Simulation summary

compound, symmetry, system, theory, result, experimental value
MgRuSn4, I4/mcm, -, rev-vdW-DF2, V/N 21.8 Å³/atom, volume 21.21 Å³/atom (diffraction)
Ca2Pt9B6, P6/mmm, -, DFT-r2SCAN, calculated band gap Eg 0.00 eV, -
SrOs2Sb2, I4/mmm, without spin polarization, DFT-r2SCAN, V/N 22.8 Å³/atom, -
Mg2RhSe4, Imma, -, DFT-r2SCAN, heat of formation -0.89 eV per atom, -